{"compound": "RbLiCdO2", "space_group": "P3m1", "method": "PBEsol", "remark": "doubtful", "relative permittivity ε_r (electronic contribution, averaged over directions)": 4.253, "directionally averaged long-wavelength refractive index": 2.062}
{"compound": "2H-niobium disulfide", "space_group": "P6_3/mmc, no. 194", "system": "biaxially strained by +1.2% in the (0001) plane", "method": "BEEF-vdW", "DOS near E_F (about ±0.2 eV) [states/eV per atom]": 0.992, "E_strained − E_unstrained [meV atom⁻¹]": 3.815, "average in-plane stress (tensile positive) [GPa]": 2.474}
{"compound": "CrTa5", "space_group": "P4/mmm, no. 123", "method": "r2SCAN", "lattice parameter along the a axis [Å]": 3.208, "length of lattice vector c [Å]": 9.880, "crystallographic density D_x [g cm⁻³]": 15.62, "mean distance to the closest neighbouring atom [Å]": 2.771}
{"compound": "S2Se2TaW", "space_group": "P3m1, no. 156", "system": "biaxially strained by +2% in the (0001) plane", "method": "r²SCAN+D3(BJ)", "lattice parameter along the a axis [Å]": 3.375, "length of lattice vector c [Å]": 12.57, "crystallographic density D_x [g cm⁻³]": 7.862, "mean distance to the closest neighbouring atom [Å]": 2.492, "shortest Se–neighbor distance in the first coordination shell [Å]": 2.554, "d_max from Se to its first coordination shell [Å]": 2.590}
{"compound": "GaY3Zn2", "space_group": "P-3m1, no. 164", "method": "LDA (VWN)", "DOS near E_F (about ±0.2 eV) [states/eV per atom]": 0.932}
{"compound": "Nb6IrAl", "space_group": "Pm-3", "method": "LDA", "theoretical electronic band gap [eV]": 0.00}
{"compound": "Ba2CaO3", "space_group": "Immm, no. 71", "system": "lattice fixed to that of Ba2SrO3", "method": "r2SCAN", "theoretical minimum direct band gap [eV]": 2.610}
{"compound": "CdGa3", "space_group": "P4/mmm, no. 123", "method": "PET-OMAD-S (machine-learned potential)", "remark": "without LO-TO splitting", "top zone-centre optical mode [cm-1]": 141}
{"compound": "AgGa5Sc3", "space_group": "P-62m, no. 189", "method": "HISS+SOC", "cell volume per atom [A^3/atom]": 17.7}
{"compound": "lanthanum scandate (LaScO3)", "space_group": "R-3, no. 148", "method": "PET-OMat-S+D3(BJ) (machine-learned potential)", "cell volume per atom [A^3/atom]": 14.3, "measured": "LaScO3 (Pnma): volume = 13.31 Å³/atom (diffraction)"}
{"compound": "AlMoN2Ti2", "space_group": "Imm2, no. 44", "system": "under 16 GPa pressure", "method": "HSE06", "DOS near E_F (about ±0.2 eV) [states/eV per atom]": 0.448}
{"compound": "L12 Pt3Ti", "space_group": "Pm-3m, no. 221", "system": "under uniaxial strain of -2% in the [111] direction", "method": "r2SCAN", "DOS near E_F (about ±0.2 eV) [states/eV per atom]": 0.366, "avg. Fermi velocity v_F [10⁵ m/s]": 2.757, "E_strained − E_unstrained [meV atom⁻¹]": 7.255, "σ_uniaxial (tensile > 0) [GPa]": -7.767}
{"compound": "ordered Sc0.5In0.5N", "space_group": "Pmmn, no. 59", "system": "under 4 GPa pressure", "method": "HSE06+BSE", "RI at 589 nm (incl. excitons)": 2.968}
{"compound": "calcium peroxide (CaO2)", "space_group": "C2/c, no. 15", "system": "under uniaxial strain of +3% in the [010] direction", "method": "PBEsol", "lowest zone-centre optic mode frequency (negative when imaginary) [cm-1]": 167.3, "relative permittivity ε_r (electronic contribution, averaged over directions)": 3.476, "directionally averaged long-wavelength refractive index": 1.864, "measured": "unstrained CaO2 (tetragonal, I4/mmm): refractive index = 1.895 (at 589 nm)"}
{"compound": "Cl6CsMnSc", "space_group": "P312, no. 149", "method": "revPBE0", "largest atomic spin magnetic moment [μ_B]": 4.660}
{"compound": "BaPtSiZn2", "space_group": "I4mm, no. 107", "system": "lattice fixed to that of BaPtZn2Ge", "method": "PBEsol", "ρλ along the c-axis [10⁻¹⁶ Ω m²]": 17.85}
{"compound": "BiCuSeTe", "space_group": "R-3m", "method": "HSE06", "theoretical electronic band gap [eV]": 0.93}
{"compound": "CsF6GaSn", "space_group": "P1, no. 1", "system": "uniaxial ε_[001] = -3.6%, ε_⊥ = 0", "method": "HSE06", "remark": "doubtful: this method may have relaxed the cell to another structure than the given one; without LO-TO splitting", "top zone-centre optical mode [cm-1]": 572}
{"compound": "BaLa3N3O3Sr2", "space_group": "Cm, no. 8", "method": "MACE-MPA-0+D3(BJ) (machine-learned potential)", "Hill-averaged shear modulus G_H [GPa]": 51.66, "polycrystalline Young's modulus (Hill) [GPa]": 131.4, "frequency of the highest optical mode at Γ in the computed cell [cm-1]": 433.9, "formation energy referenced to the R3m phases of BaLaNO and SrLaNO [meV atom⁻¹]": 3.407, "Poisson's ratio (Voigt–Reuss–Hill average)": 0.272, "aggregate compressional wave velocity V_P [km/s]": 5.173}
{"compound": "Al2AsInP2", "space_group": "P3m1, no. 156", "system": "lattice fixed to that of GaAl2P2As", "method": "r2SCAN", "mean distance to the closest neighbouring atom [Å]": 2.344, "average of the 4 shortest interatomic distances from the In site [Å]": 2.474}
{"compound": "InS3Sn", "space_group": "P-31m, no. 162", "method": "LDA", "heat of formation [eV/atom]": -0.45}
{"compound": "Mg3MoRh6W2", "space_group": "Cmmm, no. 65", "method": "PBEsol", "cell volume per atom [A^3/atom]": 14.6}
{"compound": "magnesium indium sulfide (MgIn2S4)", "space_group": "P-42m, no. 111", "method": "vdW-DF", "heat of formation [eV/atom]": -0.98}
{"compound": "K2PtSe2", "space_group": "Immm, no. 71", "method": "r2SCAN", "theoretical electronic band gap [eV]": 1.17}
{"compound": "Hg3Se2Te2Zn", "space_group": "R3m, no. 160", "method": "LDA", "heat of formation [eV/atom]": -0.23}
{"compound": "CrIrSe", "space_group": "Cmcm, no. 63", "method": "HSE06+D3(BJ)", "cell volume per atom [A^3/atom]": 16.5}
{"compound": "InAl3Sb4", "space_group": "R3m", "method": "HSE06", "cell volume per atom [A^3/atom]": 30.7}
{"compound": "Cs2LiAg3F6", "space_group": "C2", "method": "r2SCAN", "average of the 5 shortest interatomic distances from the Ag site [Å]": 2.384}
{"compound": "ScRhTe", "space_group": "F-43m", "method": "vdW-DF3-opt1", "cell volume per atom [A^3/atom]": 20.5}
{"compound": "Ga3N7Sc4", "space_group": "R3m, no. 160", "method": "PET-OMat-S (machine-learned potential)", "heat of formation [eV/atom]": -1.12}
{"compound": "Cu2Na2SnTe4", "space_group": "C2/m, no. 12", "method": "PBEsol", "θ_D from the mean sound velocity [K]": 170.2}
{"compound": "Zr3S3Se2Te", "space_group": "P3m1", "method": "LDA (VWN)", "DOS near E_F (about ±0.2 eV) [states/eV per atom]": 0.187}